Compound  Symmetry  System  experiment  Method  Result
Cd3SeTe2  C222  (100) in-plane biaxial strain of -1.5%  -  r2SCAN  cell length a 4.604 Å; cell parameter along the b axis 7.498 Å; c-axis lattice parameter 10.11 Å; calculated density 6.388 g/cc; average distance from each atom to its closest neighbor 2.769 Å; shortest Se nearest-neighbour distance 2.708 Å
Ti3Nb2N5  R-3m  (10-10) in-plane biaxial strain of -2.4%  -  PBE  cell length a 3.067 Å; c-axis lattice parameter 36.85 Å; calculated density 6.780 g/cc; average distance from each atom to its closest neighbor 2.119 Å; shortest Nb nearest-neighbour distance 2.170 Å; d_max from Nb to its first coordination shell 2.190 Å
LiHgCrF6  P-31c  -  -  PBE+U  cell length a 5.241 Å; c-axis lattice parameter 9.941 Å
Sc2In2AlN5  R3m  -  -  PBEsol  cell length a 3.163 Å; c-axis lattice parameter 38.68 Å; calculated density 6.192 g/cc; average distance from each atom to its closest neighbor 2.214 Å
RbNa3Mn2F12  P-4m2  -  -  PBE+U  cell length a 5.731 Å; c-axis lattice parameter 8.027 Å
LiLaSb2O7  I-4m2  (001) in-plane biaxial strain of -3%  -  LDA  cell length a 3.758 Å; c-axis lattice parameter 20.26 Å; calculated density 5.820 g/cc; average distance from each atom to its closest neighbor 2.023 Å; shortest La nearest-neighbour distance 2.568 Å; d_max from La to its first coordination shell 2.657 Å
rock-salt NaCl  -  3 GPa  NaCl (Fm-3m) at ambient pressure: a = 5.64 Å (298 K); NaCl (face-centred cubic, Fm-3m) at ambient pressure: density 2.16 g/cm³  r2SCAN  cell length a 5.425 Å; calculated density 2.432 g/cc; average distance from each atom to its closest neighbor 2.712 Å; shortest Na nearest-neighbour distance 2.712 Å; d_max from Na to its first coordination shell 2.712 Å; relative volume variation -8.421 %
PdNiZn2  P4/mmm  uniaxial strain ε = +0.8% along [110]  -  PBE  cell length a 3.047 Å; c-axis lattice parameter 5.745 Å; calculated density 9.211 g/cc; average distance from each atom to its closest neighbor 2.556 Å; shortest Pd nearest-neighbour distance 2.641 Å; d_max from Pd to its first coordination shell 3.047 Å